## Al7Pt4Ca3 in C2/m
r²SCAN results
theoretical bandgap: 0.00 eV

## C14H14Cl2N4Zn in P21
HSE06 results
theoretical bandgap: 5.28 eV

## BaSe2 in C2/m
HSE06 results
theoretical bandgap: 1.46 eV

## Al2S2IBr in Cm
HSE06 results
theoretical bandgap: 2.75 eV

## RhYNa2O4 in P2/m
HSE06 results
theoretical bandgap: 2.90 eV

## LiCdN in R3m
HSE06 results
theoretical bandgap: 0.00 eV

## Ga5RhLa2 in Cmcm
r²SCAN results
theoretical bandgap: 0.00 eV

## Bi4Pt3Ce3 in I-43d
HSE06 results
theoretical bandgap: 0.00 eV
measured: band gap 0.01 eV (roughly, a Kondo gap, at an unstated temperature)

## AlSr2GeAs in P21/m
HSE06 results
theoretical bandgap: 0.58 eV

## Rb2TcBr2Cl4 in I4/mmm
HSE06 results
theoretical bandgap: 3.09 eV

## TlIrS2O8 in P-3
r²SCAN results
theoretical bandgap: 2.83 eV

## IrRhMnO6 in P-31c
HSE06 results
theoretical bandgap: 0.00 eV